Computed values

We ran DD-r²SCANH on ordered Cd0.2Zn0.8O in R3m and found that its calculated energy gap is 2.2 eV.
We ran HSE06 on GePt in P213 and found that its ΔEf is -0.4 eV/atom. As measured, GePt (Pnma) has a formation enthalpy of -91 kJ/mol (by direct synthesis calorimetry).
When ordered Sn0.2Ge0.8Se0.8Te0.2 in R3m ((0001) biaxial strain, ε = +1.5%) is calculated with SevenNet-l3i5 (machine-learned potential) (remark: without LO-TO splitting), the highest-frequency Γ mode without LO–TO splitting is 191 cm^-1.
When NiAs-type BaO in P63/mmc is calculated with PBEsol, the directionally averaged lattice thermal conductivity κL at 300 K is 4.237 W m-1 K-1, the κL (⊥ c, 300 K) is 3.937 W m-1 K-1, the lattice thermal conductivity in the c direction at 300 K is 4.837 W m-1 K-1 and the mean phonon thermal conductivity κph at 300 K, excluding phonon-isotope scattering is 4.246 W m-1 K-1. Experimentally, BaO (Fm-3m) has a thermal conductivity of 3 W/(m K) (ceramic, 298 K) and a thermal conductivity of 3 W/(m K) (300 K, experimental value quoted from Landolt-Börnstein).